Computed values

r2SCAN+rVV10 predicts that orthorhombic HgCd₂SeS₂ (space group No. 44) has an energy of formation of -0.58 eV/atom. DFT (r2SCAN) predicts that monoclinic Bi₂Si₂O₇ (space group No. 14) has an energy of formation of -2.25 eV/atom. DFT (r2SCAN) predicts that MgAgP (space group F-43m) has a volume of 18.9 Å³/atom. AMSET without the carriers' screening of phonons (r2SCAN's bands fitted to HSE06's, with spin-orbit coupling) predicts that tetragonal Ag₃Sn₄SiP₆ (space group No. 121) (temperature: 900, bands: hse06, carriers: electrons, doping: 19) has a Seebeck coefficient with 10¹⁹ electrons per cm³ at 900 K by AMSET of -339 μV/K, a peak power factor with electrons at 900 K by AMSET of 24.9 μW/(cm K²), a peak power factor with electrons at 900 K by AMSET along the best axis of 29.1 μW/(cm K²), a ratio of the best axis's peak power factor with electrons at 900 K by AMSET to the worst axis's at that doping of 1.8 and a peak figure of merit with electrons at 900 K for an assumed lattice of 1.25. Measurements on GeTe (Fm-3m) find a volume of 27.16 Å³/atom (diffraction). HSEsol gives rock-salt GeTe a volume of 25.6 Å³/atom. r2SCAN+rVV10 predicts that tetragonal silver cadmium aluminum selenide (AgCd₂AlSe₄) (space group No. 121) has a net moment of 0.00 μB/atom. r2SCAN+rVV10 predicts that monoclinic Tl₂PdAs₂Se₅ (space group No. 15) has a net moment of 0.00 μB/atom. DFT-PBEsol predicts that orthorhombic Tb₂GeSiH₂ (space group No. 38) has a bulk modulus of 94 GPa. r2SCAN+rVV10 gives tetragonal cesium lithium zinc telluride (CsLiZn₂Te₃) (space group No. 131) a shear modulus of 8 GPa and a Young's modulus of 23 GPa. G0W0 with spin-orbit coupling gives orthorhombic HgGeS (space group No. 36) a calculated band gap of 0.80 eV. DFT (r2SCAN) gives rhombohedral intermetallic Rh₃Bi₂ (011̄2) (space group No. 166) a work function of 4.30 eV. DFT (r2SCAN) gives monoclinic tungsten oxide (WO₃) (space group No. 14) a bulk modulus of 47 GPa. r2SCAN+rVV10 predicts that cubic cesium potassium thallium fluoride (Cs₂KTlF₆) (space group No. 225) has a density of 5.12 g/cm³, an energy above competing phases of -35 meV/atom and a cohesive energy of 3.75 eV/atom. hybrid DFT (HSE06) predicts that orthorhombic SF₄ (space group No. 43) has a calculated band gap of 6.55 eV. DFT-PBEsol predicts that tetragonal barium strontium bismuth fluoride (Ba₆SrBi₃F₈) (space group No. 123) has a bulk modulus of 43 GPa. DFT (r2SCAN) gives orthorhombic titanium tin oxide (Ti₃Sn₇O₂₀) (space group No. 65) a static permittivity of 21.7.